DFT results

Within DFT-PBEsol, ThRh2B2 in I4/mmm is found to have a ρ<sub>calc</sub> of 10.76 g/cc and a DOS at E<sub>F</sub> of 0.31 per eV per atom.

Within DFT (r2SCAN), V<sub>2</sub>MoRh<sub>9</sub> intermetallic in R3m is found to have a ρ<sub>calc</sub> of 11.40 g/cc, a formation energy ΔE<sub>cp</sub> relative to the most competing phases of 6 meV/atom, an atomization energy per atom of 5.69 eV/atom and a DOS at E<sub>F</sub> of 0.60 per eV per atom.

HgTl<sub>4</sub>I<sub>2</sub>Cl<sub>4</sub> in P4/mnc was studied in r2SCAN+rVV10, where its cell volume per atom equals 30.7 Å³ per atom.

thallium chloride (TlCl) in Cmcm was studied in r2SCAN+rVV10 (remark: without LO-TO splitting), where its maximum zone-center phonon frequency (no LO-TO splitting) equals 112 cm⁻¹.

SbI<sub>3</sub> in C2/m was studied in r2SCAN+rVV10, where its cell volume per atom equals 41.5 Å³ per atom. Experimentally, SbI3 (R-3) has a volume of 42.20 Å³/atom (diffraction).

Within r2SCAN+rVV10, Pb<sub>2</sub>NaSbTe<sub>4</sub> in C2/m is found to have an ε(0) of 335.1.

lanthanum indium oxide (La<sub>3</sub>InO<sub>6</sub>) in Cmc2<sub>1</sub> was studied in DFT (r2SCAN), where its net spin moment equals 0.00 μB per atom.

Within r2SCAN, from the Fermi surface, CsRh3PbS2 in R-3m is found to have a mean plasma energy ħω_p of 1.68 eV.